Simulation summary

Q: What does r²SCAN+D4 give for BC20BrF14 (No. 2)?
A: The formation energy is -0.7 eV/atom.

Task: estimate the r²SCAN+U result for NaCa2GdFe4Ti8O24 (No. 6).
Answer: formation energy -2.9 eV/atom

Q: What does r2SCAN give for hafnium titanate (No. 4)?
A: The formation energy is -3.5 eV/atom.
In experiments on HfTiO4 (orthorhombic alpha-PbO2 type, disordered, Pbcn), the formation enthalpy is -2034 kJ/mol (powder, 298 K, oxide-melt solution calorimetry with tabulated oxide enthalpies).

Task: estimate the r2SCAN result for ZrSnO4 (No. 29).
Answer: formation energy -2.8 eV/atom

Q: What does r2SCAN give for beta-indium(III) sulfide?
A: The formation energy is -0.8 eV/atom.
Experiment gives it a formation enthalpy of -355.8 kJ/mol (298 K).

Q: What does r2SCAN give for U2Fe3Co (R-3m)?
A: The formation energy is 0.0 eV/atom.

Task: estimate the r2SCAN result for HfSn3O8 (No. 47).
Answer: formation energy -2.3 eV/atom

Q: What does r2SCAN give for CsScP2Se6 (No. 149)?
A: The formation energy is -0.9 eV/atom.